Simulation summary

Q: What does DFT-PBEsol give for ZrTiSiGe (Pm) (at 8 GPa)?
A: The a is 2.880 Å, the b-axis lattice constant is 3.735 Å, the length of lattice vector c is 5.837 Å, the mass density is 6.423 g cm⁻³, the mean nearest-neighbour distance is 2.607 Å and the distance from germanium to the closest atom in its first coordination shell is 2.614 Å.

Q: What does DFT-PBE give for Nb2Mo2CN3 (P2/m)?
A: The a is 5.127 Å, the b-axis lattice constant is 2.960 Å, the length of lattice vector c is 5.508 Å, the mass density is 8.579 g cm⁻³, the mean nearest-neighbour distance is 2.181 Å and the interaxial angle β in the conventional cell is 90.52 degrees.

Task: estimate the DFT-PBE result for rhombohedral ordered In0.25Ga0.75BO3 (R32, rhombohedral).
Answer: a 9.521 Å, length of lattice vector c 7.470 Å, mass density 4.750 g cm⁻³, mean nearest-neighbour distance 1.516 Å, distance from oxygen to the closest atom in its first coordination shell 1.370 Å and longest O bond length in the first coordination shell 1.391 Å

Task: estimate the DFT-PBE result for hexagonal Er3Co8Sn4 (P63mc, hexagonal).
Answer: a 8.865 Å and length of lattice vector c 7.410 Å

Q: What does DFT-r2SCAN give for trigonal Ga3N2P (P3m1, trigonal) ((0001) plane strained biaxially by +1.2%)?
A: The a is 3.440 Å, the length of lattice vector c is 16.79 Å, the mass density is 5.174 g cm⁻³, the mean nearest-neighbour distance is 2.030 Å, the distance from nitrogen to the closest atom in its first coordination shell is 1.947 Å and the longest N bond length in the first coordination shell is 2.069 Å.

Q: What does DFT-r2SCAN give for orthorhombic BaZnF4 (Cmc21, orthorhombic) (uniaxial strain ε = +0.5% along [100])?
A: The a is 4.234 Å, the b-axis lattice constant is 14.48 Å, the length of lattice vector c is 5.801 Å, the mass density is 5.205 g cm⁻³, the mean nearest-neighbour distance is 2.108 Å and the distance from barium to the closest atom in its first coordination shell is 2.641 Å.
In the lab, BaZnF4 (Cmc21) shows a = 4.191, b = 14.513, c = 5.836 Å (10 K, diffraction, on the paper's own axes).

Task: estimate the DFT-PBEsol result for Cd2MnS3 (Imm2) (+0.75% uniaxial strain along [010]).
Answer: a 4.052 Å, b-axis lattice constant 12.19 Å, length of lattice vector c 5.664 Å, mass density 4.464 g cm⁻³, mean nearest-neighbour distance 2.426 Å and distance from sulfur to the closest atom in its first coordination shell 2.372 Å

Q: What does DFT-PBE give for tetragonal La2CuMn3Ge4 (P-4m2, tetragonal)?
A: The a is 4.221 Å and the length of lattice vector c is 10.64 Å.

Q: What does DFT-r2SCAN give for CsCl-type IrAl (P = 5 GPa)?
A: The a is 2.975 Å, the mass density is 13.82 g cm⁻³, the mean nearest-neighbour distance is 2.577 Å, the distance from aluminum to the closest atom in its first coordination shell is 2.577 Å, the longest Al bond length in the first coordination shell is 2.577 Å and the volumetric change is -1.870 %.
When IrAl (B2, Pm-3m) at ambient pressure is measured, a = 2.987 Å (Ir-rich, nominal 49 at.% Al, powder metallurgy alloy, XRD). When IrAl (Pm-3m) at ambient pressure is measured, the density is 13.709 g/cm³ (X-ray).

Task: estimate the DFT-PBEsol result for rock-salt NaBr.
Answer: a 5.916 Å, mass density 3.301 g cm⁻³, mean nearest-neighbour distance 2.958 Å and shortest Na nearest-neighbor distance 2.958 Å
In experiments on it, a = 5.973 Å (299 K, X-ray diffraction) and the density is 3.2 g/cm³ (cubic, 298 K).

Q: What does DFT-r2SCAN give for tetragonal Si5C (I-4m2, tetragonal) (uniaxial strain ε = +1% along [001])?
A: The a is 3.571 Å, the length of lattice vector c is 15.58 Å, the mass density is 2.548 g cm⁻³, the mean nearest-neighbour distance is 2.171 Å, the distance from carbon to the closest atom in its first coordination shell is 2.051 Å and the longest C bond length in the first coordination shell is 2.051 Å.

Task: estimate the DFT-PBEsol result for trigonal ordered Sn0.25Si0.25Ge0.5 (P3m1, trigonal) ((0001) plane strained biaxially by -1.5%).
Answer: a 4.039 Å, length of lattice vector c 20.52 Å, mass density 5.018 g cm⁻³, mean nearest-neighbour distance 2.462 Å, distance from tin to the closest atom in its first coordination shell 2.555 Å and longest Sn bond length in the first coordination shell 2.648 Å

Q: What does PBE+U give for CaNi3Pt4O12 (Im-3)?
A: The a is 7.611 Å.

Q: What does PBE+U give for orthorhombic CsMnSnF7 (Cmcm, orthorhombic)?
A: The a is 6.672 Å, the b-axis lattice constant is 11.50 Å and the length of lattice vector c is 8.465 Å.

Task: estimate the rev-vdW-DF2 result for trigonal ordered NbWSe2.5Te1.5 (P3m1, trigonal).
Answer: a 3.462 Å, length of lattice vector c 26.56 Å, mass density 8.017 g cm⁻³, mean nearest-neighbour distance 2.626 Å, distance from tungsten to the closest atom in its first coordination shell 2.563 Å and longest W bond length in the first coordination shell 2.738 Å

Task: estimate the DFT-PBE result for Ni7Al2Ga2 (P-6m2).
Answer: a 4.009 Å, length of lattice vector c 9.853 Å, mass density 7.317 g cm⁻³, mean nearest-neighbour distance 2.376 Å, distance from nickel to the closest atom in its first coordination shell 2.315 Å and longest Ni bond length in the first coordination shell 2.703 Å

Task: estimate the DFT-r2SCAN result for trigonal KMgYH6 (P3m1, trigonal).
Answer: a 5.340 Å, length of lattice vector c 3.887 Å, mass density 2.740 g cm⁻³ and mean nearest-neighbour distance 2.020 Å

Task: estimate the DFT-PBE result for orthorhombic ordered W0.5Mo0.5CoAl2 (Pmm2, orthorhombic) (remark: not the ground state).
Answer: a 3.509 Å, b-axis lattice constant 3.859 Å, length of lattice vector c 8.234 Å, mass density 7.531 g cm⁻³, mean nearest-neighbour distance 2.589 Å and distance from cobalt to the closest atom in its first coordination shell 2.564 Å

Task: estimate the DFT-PBE result for rhombohedral GeSi13 (R3m, rhombohedral) ((0001) plane strained biaxially by -2%).
Answer: a 3.803 Å, length of lattice vector c 67.04 Å, mass density 2.596 g cm⁻³, mean nearest-neighbour distance 2.344 Å, distance from silicon to the closest atom in its first coordination shell 2.340 Å and longest Si bond length in the first coordination shell 2.417 Å

Task: estimate the DFT-PBEsol result for monoclinic Pb2O3 (P21/c, monoclinic).
Answer: a 7.557 Å, b-axis lattice constant 5.651 Å, length of lattice vector c 7.807 Å, mass density 10.00 g cm⁻³, mean nearest-neighbour distance 2.183 Å and interaxial angle β in the conventional cell 112.9 degrees
In experiments on it, the density is 9.95 g/cm³ (monoclinic).

Task: estimate the DFT-PBE result for orthorhombic Ca3Ni4Bi8 (Pbam, orthorhombic).
Answer: a 10.82 Å, b-axis lattice constant 17.02 Å and length of lattice vector c 4.047 Å

Q: What does DFT-PBEsol give for cubic KLaHfRuO6 (F-43m, cubic)?
A: The a is 7.967 Å, the mass density is 7.271 g cm⁻³ and the mean nearest-neighbour distance is 2.134 Å.

Task: estimate the DFT-PBEsol result for monoclinic HfVO4 (P21/c, monoclinic).
Answer: a 5.527 Å, b-axis lattice constant 4.701 Å, length of lattice vector c 5.544 Å, mass density 7.370 g cm⁻³, mean nearest-neighbour distance 1.937 Å and interaxial angle β in the conventional cell 113.4 degrees

Task: estimate the PBE+D3(BJ) result for monoclinic ordered In0.5Ga0.5S0.5Se0.5 (Pm, monoclinic) (uniaxial strain ε = +0.75% along [100]).
Answer: a 6.659 Å, b-axis lattice constant 3.812 Å, length of lattice vector c 16.01 Å, mass density 4.829 g cm⁻³, mean nearest-neighbour distance 2.488 Å and distance from selenium to the closest atom in its first coordination shell 2.490 Å

Q: What does DFT-PBE give for Ruddlesden-Popper Sr3Fe2O6 ((110) plane strained biaxially by +2.4%)?
A: The a is 3.921 Å, the length of lattice vector c is 20.70 Å, the mass density is 4.914 g cm⁻³, the mean nearest-neighbour distance is 2.139 Å, the distance from oxygen to the closest atom in its first coordination shell is 1.949 Å and the longest O bond length in the first coordination shell is 1.986 Å.

Q: What does DFT-PBEsol give for monoclinic GeSi2O6 (C2, monoclinic) ((001) plane strained biaxially by -3%)?
A: The a is 8.400 Å, the b-axis lattice constant is 4.775 Å, the length of lattice vector c is 5.565 Å, the mass density is 3.344 g cm⁻³, the mean nearest-neighbour distance is 1.638 Å and the distance from silicon to the closest atom in its first coordination shell is 1.621 Å.

Q: What does PBE+D3(BJ) give for trigonal VSnSe4 (P-3m1, trigonal)?
A: The a is 3.648 Å, the length of lattice vector c is 11.65 Å, the mass density is 6.004 g cm⁻³ and the mean nearest-neighbour distance is 2.612 Å.

Q: What does DFT (LDA) give for rhombohedral KLaO2 (R-3m, rhombohedral)?
A: The a is 3.663 Å, the length of lattice vector c is 18.14 Å, the mass density is 4.965 g cm⁻³, the mean nearest-neighbour distance is 2.517 Å, the distance from potassium to the closest atom in its first coordination shell is 2.807 Å and the longest K bond length in the first coordination shell is 2.807 Å.
In experiments on it, a = 3.7, c = 18.71 Å (diffraction) and the density is 4.72 g/cm³ (α-NaFeO2 type, X-ray density).

Q: What does DFT-PBEsol give for monoclinic Ge2Sb2SeTe4 (Cm, monoclinic) ((010) plane strained biaxially by -1.5%)?
A: The a is 13.06 Å, the b-axis lattice constant is 5.957 Å, the length of lattice vector c is 9.196 Å, the mass density is 6.375 g cm⁻³, the mean nearest-neighbour distance is 2.805 Å and the distance from antimony to the closest atom in its first coordination shell is 2.703 Å.

Q: What does DFT-PBE give for In4As3P (P-43m)?
A: The a is 6.132 Å, the mass density is 5.150 g cm⁻³ and the mean nearest-neighbour distance is 2.632 Å.

Q: What does DFT-PBEsol give for rhombohedral ordered Sn0.25Ge0.625Si0.125 (R3m, rhombohedral) ((0001) plane strained biaxially by -3%)?
A: The a is 3.993 Å, the length of lattice vector c is 42.08 Å, the mass density is 5.390 g cm⁻³, the mean nearest-neighbour distance is 2.484 Å, the distance from tin to the closest atom in its first coordination shell is 2.579 Å and the longest Sn bond length in the first coordination shell is 2.729 Å.

Q: What does DFT-PBE give for orthorhombic PtNiSi2 (Pmc21, orthorhombic)?
A: The a is 3.476 Å, the b-axis lattice constant is 5.860 Å, the length of lattice vector c is 5.408 Å, the mass density is 9.345 g cm⁻³, the mean nearest-neighbour distance is 2.338 Å and the distance from nickel to the closest atom in its first coordination shell is 2.318 Å.